| Formula | Space group | System | Method | Remark | Result | observed |
|---|---|---|---|---|---|---|
| Sn4S5Se3 | Pm, No. 6 | Pm order with 50% unlike pairs | revTPSS | doubtful: it includes the strain energy of another functional's geometry | ΔHf -0.43 eV per atom | - |
| Ni2GeSi | P21/m, No. 11 | +2% biaxial strain in the (001) plane, other dimensions held | MACE-MPA-0 (machine-learned potential) | - | E_strain 10.54 meV atom⁻¹; mean in-plane normal stress in the tension-positive convention 6.234 GPa | - |
| SnSi7 | P-43m, No. 215 | +0.5% biaxial strain in the (001) plane | GGA-PBE | without LO-TO splitting | highest-frequency Γ mode without LO–TO splitting 468 cm-1 | - |
| Ti3Nb2N5 | R-3m, No. 166 | - | GGA-PBEsol | - | atomic volume 9.8 Å³/atom | - |
| β-titanium | - | - | TPSS | - | D(E) averaged from about 0.2 eV below to about 0.2 eV above EF 2.297 states/eV per atom; mean carrier speed at the Fermi energy 2.925 10⁵ m/s | - |
| DyFe12C6 | R-3m | - | GGA-PBE | - | unit-cell edge length a 9.137 Å; c 7.416 Å | - |
| Sb4S3Se3 | Pm, No. 6 | +1% uniaxial strain along [010], other dimensions held | HSE | - | theoretical Eg 1.41 eV | Sb4S3Se3 (alloy, Pnma): band gap = 1.33 eV (nanostructure, optical absorption) |
| lanthanum zinc titanate | R-3, No. 148 | -3% biaxial strain in the (0001) plane | HSE03 | - | theoretical Eg 4.46 eV | unstrained La2ZnTiO6 (P21/c): band gap = 3.9 eV (powder, diffuse reflectance) |
| lead monoxide | Pmn21, No. 31 | on the lattice of SnO | r²SCAN0 | - | theoretical smallest valence-to-conduction band gap at the same k-point 3.406 eV | unstrained PbO (P4/nmm): smallest direct gap = 2.84 eV (300 K, optical absorption) |
| InAlO3 | P63/mmc, No. 194 | at 3 GPa | HSE06@PBE | - | theoretical smallest valence-to-conduction band gap at the same k-point 4.204 eV | - |
| WTeO6 | P4/mbm, No. 127 | - | PET-MAD-S 1.6 (machine-learned potential) | without LO-TO splitting | highest-frequency Γ mode without LO–TO splitting 1022 cm-1 | - |
| hafnium germanate | C2/m, No. 12 | - | PBE0 | - | theoretical smallest valence-to-conduction band gap at the same k-point 6.452 eV | - |